AlBNSb [P-6m2] by rVV10 (remark: doubtful: it relaxed to a cell whose proportions differ from the given one's by over 8%) -> mean atomic volume 18 Å³ per atom
BaSrHf2O6 [P4/mmm], P4/mmm order with 67% unlike pairs by DFT-PBE -> mean atomic volume 15 Å³ per atom
Ge4Se3Te [P4mm] by DFT (LDA) -> mean atomic volume 23 Å³ per atom
BaMnSb2 [I4/mmm], -2.4% biaxial strain in the (100) plane by CHGNet 0.3.0 (machine-learned potential) -> mean atomic volume 30 Å³ per atom; vs experiment: unstrained BaMnSb2 (I4/mmm): volume = 31.22 Å³/atom (diffraction)